Simulation summary

[r²SCAN+D3] tetragonal potassium borohydride (KBH4) (P4_2/nmc): cell volume per atom = 11.6 Å^3/atom [observed: volume 12.01 Å³/atom (diffraction)]
[rVV10] 2H-tin disulfide (P-3m1): formation enthalpy = -0.40 eV atom⁻¹ [observed: formation enthalpy -36.7 kcal/mol, or -0.53 eV/atom (298 K)]